PBEsol run on Ta2NbN3 (R32, No. 155) finished: calculated band gap Eg = 0.0 eV
WC run on titanium diantimonide (TiSb2) (I4/mcm, No. 140) (remark: doubtful) finished: electronic DOS in a window of about ±0.2 eV centered on the Fermi energy = 0.268 states/eV per atom
PBE run on BaGa2H2 (P-3m1, No. 164) finished: mean atomic volume = 18 Å³/atom; vs expt.: volume = 17.40 Å³/atom (diffraction)
PBEsol run on In4PN3 (P-43m, No. 215) finished: mean atomic volume = 18 Å³/atom
PBEsol run on Ag3Pt (Pm-3m, No. 221) finished: density = 13.37 g/cm3, mean nearest-neighbor separation = 2.835 angstrom, a = 4.009 angstrom, average distance between Pt and its 12 nearest neighbours = 2.835 angstrom, average distance between Ag and its 12 nearest neighbours = 2.835 angstrom
r2SCAN run on cesium dichloroiodide (CsICl2) (R-3m, No. 166) finished: formation energy from the elements = -1.4 eV/atom; vs expt.: formation enthalpy = -511 kJ/mol, or -1.324 eV/atom (powder, reaction calorimetry with aqueous silver nitrate)
PET-OMAD-S (machine-learned potential) run on GeSi3 (P3m1, No. 156) finished: mean atomic volume = 21 Å³/atom
PBEsol run on antifluorite magnesium stannide, at a pressure of 3 GPa (remark: without LO-TO splitting) finished: highest phonon wavenumber at q = 0 (without LO–TO splitting) = 236 cm^-1; vs expt.: Mg2Sn (antifluorite, Fm-3m) at ambient pressure: highest zone-centre phonon = 221 cm⁻¹ (ceramic, 300 K, Raman spectroscopy)
LDA run on ScAlAs2 (P3m1, No. 156) finished: second-order elastic constant C33 = 95.37 GPa, second-order elastic constant C44 = 8.38 GPa, Voigt-Reuss-Hill Poisson ratio ν_VRH = 0.400, longitudinal wave velocity of the polycrystalline aggregate = 4.766 km/s, aggregate shear-wave velocity VS = 1.949 km/s, Debye temperature from elastic constants = 225.5 K
AM05 run on AuAg2Ga (P-6m2) finished: mean atomic volume = 17 Å³/atom
r2SCAN run on Al3P2As (I-4m2, No. 119), lattice fixed to that of Ga3P2As finished: harmonic mean of the directional hole effective masses = 0.334 m_0
r2SCAN run on InAl2As3 (P3m1, No. 156) finished: formation energy from the elements = -0.5 eV/atom
r2SCAN run on carbon (C) (Fd-3m, No. 227) (remark: doubtful: it includes the strain energy of another functional's geometry) finished: structural energy difference relative to the P63/mmc form = 104.0 meV per atom
PBE run on normal spinel magnesium aluminate finished: calculated smallest valence-to-conduction band gap at the same k-point = 5.369 eV
PET-OMAD-S (machine-learned potential) run on β-nickel hydride finished: polycrystalline shear modulus in the Voigt-Reuss-Hill approximation = 104.9 GPa, Hill Young's modulus EH = 274.7 GPa, second-order elastic constant C11 = 353.0 GPa, second-order elastic constant C12 = 183.9 GPa, second-order elastic constant C44 = 121.2 GPa, Voigt-Reuss-Hill Poisson ratio ν_VRH = 0.309
r2SCAN+D3(BJ) run on β-magnesium silicide, (001) in-plane biaxial strain of -0.8% finished: strain energy per atom = 1.308 meV per atom, mean biaxial stress (tension positive) = -1.214 GPa
PBE+D3(BJ) run on CdCl2 (R-3m), +0.8% uniaxial strain along [11-20] (remark: without LO-TO splitting) finished: highest phonon wavenumber at q = 0 (without LO–TO splitting) = 223 cm^-1
PET-OMat-S (machine-learned potential) run on Al3AsSb2 (I-4m2, No. 119) finished: polycrystalline shear modulus in the Voigt-Reuss-Hill approximation = 31.52 GPa, Hill Young's modulus EH = 79.08 GPa, second-order elastic constant C11 = 101.8 GPa, second-order elastic constant C12 = 20.88 GPa, second-order elastic constant C13 = 38.81 GPa, second-order elastic constant C33 = 82.24 GPa
PET-OMAD-S (machine-learned potential) run on CsKBr2 (P4/mmm, No. 123) finished: polycrystalline shear modulus in the Voigt-Reuss-Hill approximation = 6.31 GPa, Hill Young's modulus EH = 16.16 GPa, largest normal-mode wavenumber at the simulation cell's Brillouin-zone center = 101.2 cm^-1, ΔE_mix vs. Fm-3m KBr and Fm-3m CsBr = 30.94 meV per atom, Voigt-Reuss-Hill Poisson ratio ν_VRH = 0.281, longitudinal wave velocity of the polycrystalline aggregate = 2.506 km/s
PBEsol run on antifluorite sodium telluride, at a pressure of 6 GPa finished: mean atomic volume = 26 Å³/atom; vs expt.: Na2Te (Fm-3m) at ambient pressure: volume = 32.60 Å³/atom (diffraction)
PBEsol run on LiInO2 (I41/amd), -1% biaxial strain in the (001) plane (remark: without LO-TO splitting) finished: highest phonon wavenumber at q = 0 (without LO–TO splitting) = 572 cm^-1
PBE run on diyttrium carbide (Y2C) (R-3m, No. 166), +4.5% (0001) biaxial strain, out-of-plane dimension fixed finished: electronic DOS in a window of about ±0.2 eV centered on the Fermi energy = 1.046 states/eV per atom, average vF = 1.902 10⁵ m/s, strain energy per atom = 51.03 meV per atom, mean biaxial stress (tension positive) = 7.289 GPa
PBE run on PbHgO2 (R-3m, No. 166) finished: calculated smallest valence-to-conduction band gap at the same k-point = 1.757 eV
PBE run on C15 HfW2, +0.5% uniaxial deformation along [111] finished: electronic DOS in a window of about ±0.2 eV centered on the Fermi energy = 0.436 states/eV per atom, strain energy per atom = 0.376 meV per atom, stress along the uniaxial loading direction (positive for tension) = 1.342 GPa
PET-OMat-S (machine-learned potential) run on HfZrCSi (P4/mmm, No. 123) finished: mean atomic volume = 16 Å³/atom
PBEsol run on CrB-type calcium monosilicide (Cmcm, No. 63), (001) in-plane biaxial strain of +1.6% finished: mean atomic volume = 24 Å³/atom; vs expt.: unstrained CaSi (Cmcm): volume = 24.22 Å³/atom (diffraction)
HSEsol run on cooperite (platinum(II) sulfide), at a pressure of 6 GPa finished: calculated band gap Eg = 1.5 eV; vs expt.: PtS (P42/mmc) at ambient pressure: band gap = 0.64 eV (thermal gap)
PBEsol run on alpha-quartz silica finished: density = 2.578 g/cm3, mean nearest-neighbor separation = 1.621 angstrom, a = 4.958 angstrom, unit-cell parameter c = 5.453 angstrom, Si-site bond length averaged over the 4 nearest neighbours = 1.623 angstrom; vs expt.: density = 2.65 g/cm³ (β-quartz (low-temperature form, trigonal), 293 K), a = 4.913, c = 5.405 Å (quartz, 298 K)
PBE run on Al2PAs (P3m1, No. 156), +2.4% (11-20) biaxial strain, out-of-plane dimension fixed finished: harmonic mean of the directional hole effective masses = 0.293 m_0, strain energy per atom = 13.63 meV per atom, mean biaxial stress (tension positive) = 3.948 GPa
LDA run on 2H-tin disulfide, (0001) in-plane biaxial strain of -1% finished: harmonic mean of the directional hole effective masses = 0.813 m_0
Stillinger-Weber (force field) run on CdHg3S4 (Cm, No. 8) finished: ΔE_mix vs. P63mc CdS and P63mc HgS = 0.046 meV per atom
PET-OMat-S (machine-learned potential) run on HfVCSi (P4/mmm, No. 123) finished: K0 = 146 GPa